Ba1 Ca1 Nb1 O6 Ti1 in Pmmm by DFT (PBEsol) => density 5.477 g/cm³, mean distance to the nearest neighbour 2.144 Å, lattice constant a 3.978 Å, lattice constant b 5.608 Å, lattice constant c 5.629 Å, mean distance from Ba to its 12 nearest neighbours 2.833 Å
NiFe in Cccm, (001) surface, 3.7 Å film by RPBE => net moment 1.8 μB per atom
C4 Ge1 Si9 in Cm by r2SCAN meta-GGA => lattice constant a 15.03 Å, lattice constant b 3.395 Å, lattice constant c 8.458 Å
Mg1 O6 Sn2 Zn1 in R3, neutral Zn monovacancy, supercell size: 40 atoms, reference: pure elements by SevenNet-0 (machine-learned potential) => defect formation energy 4.9 eV
C15 ScIr2 in Fd-3m, neutral Sc vacancy, 24-atom cell, Ir-rich by PET-OMat-S (machine-learned potential) => defect formation energy 1.4 eV
Br12 Ir2 Mn1 Ti1 in C2 by vdW-DF-cx => volume 27 Å³ per atom
CuPt-ordered InGaSb2 by DFT (PBE) => lattice constant a 4.556 Å, lattice constant c 22.25 Å, density 5.333 g/cm³, mean distance to the nearest neighbour 2.741 Å, mean distance from Sb to its 4 nearest neighbours 2.788 Å
(1 1 0) Nb1 Ni1 Si1 surface in F-43m, film thickness 8.0 Å by DFT (PBE) => density of states within about 0.2 eV of the Fermi level 0.465 states/eV per atom
alpha-GeSe in Pnma, sheet, 3 layers by r2SCAN meta-GGA => theoretical band gap 1.1 eV [experiment: GeSe (Pnma): band gap = 1.26 eV (nanostructure, 4 layers, diffuse reflectance)]
Al2 Cu1 in P2/m by DFT (PBEsol) => density of states within about 0.2 eV of the Fermi level 0.281 states/eV per atom
(11-20) Al1 As4 Ga2 In1 surface in R3m, film thickness 8.3 Å by AM05 => ionization potential 4.9 eV
O5 Ti1 W1 in Pmn21 by DFT (PBEsol) => shear modulus (Hill average) 53.64 GPa, Young's modulus (Hill average) 144.0 GPa, Poisson's ratio (Hill average) 0.342, longitudinal speed of sound in a polycrystal 6.284 km/s, transverse speed of sound in a polycrystal 3.079 km/s
(0 1 0) B2 Co1 Ni1 surface in Amm2, film thickness 8.6 Å by r2SCAN meta-GGA => density of states within about 0.2 eV of the Fermi level 0.468 states/eV per atom
Co1 Li1 Sc2 in Fm-3m, neutral Sc monovacancy, supercell size: 32 atoms by r2SCAN+rVV10 => density of states within about 0.4 eV of the Fermi level 0.724 states/eV per atom
Al3As2Sb in P3m1, (11-20) surface, 8.3 Å film by r2SCAN meta-GGA => theoretical smallest direct gap 1.501 eV
Ir4Pt in I4/m, (110) surface, 12.9 Å film by DFT-LDA => theoretical band gap 0.0 eV
Al2 I2 P2 Zn1 in Fmm2, 2D slab, number of layers: 1 by PET-MAD-S 1.6+D3(BJ) (machine-learned potential) => cleavage energy 0.3 J/m²
Bi1 Ga2 Se4 in P4/nnc, neutral Bi monovacancy, supercell size: 28 atoms by DFT (PBEsol) (remark: doubtful: the moment doesn't fit the electron count, so bands are partly filled on this k-mesh) => net spin moment of the cell 0.778 μB, largest spin moment on one atom 0.077 μB
rhombohedral perovskite lanthanum chromite, Ti on the Cr site, site fraction 1/8 by DFT (PBEsol) => theoretical widest gap near the Fermi level 0.945 eV, theoretical gap between filled and empty levels 0.000 eV [experiment: undoped LaCrO3 (Pnma): band gap = 3.21 eV (powder)]
(1 1 0) chalcopyrite silver indium selenide surface in I-42d, film thickness 4.3 Å by DFT (PBEsol) => theoretical smallest direct gap 1.923 eV [experiment: bulk AgInSe2 (I-42d): band gap = 1.2 eV (powder, optical band gap)]
Ca1 O6 Pb1 Ti2 in Pmm2 by DFT (PBEsol) => theoretical band gap 2.3 eV
Bi1 Cu3 Sn2 in P-3m1 by DFT (PBE) => energy of formation 0.0 eV per atom
Co2Zn11 in I-43m by DFT (PBEsol) => lattice constant a 8.764 Å [experiment: a = 8.965 Å (single crystal, 293 K, single-crystal X-ray diffraction)]
Cd4 S1 Te3 in Pmm2 by PBEsol+D3 => hole mass (harmonic mean over directions) 0.142 m_e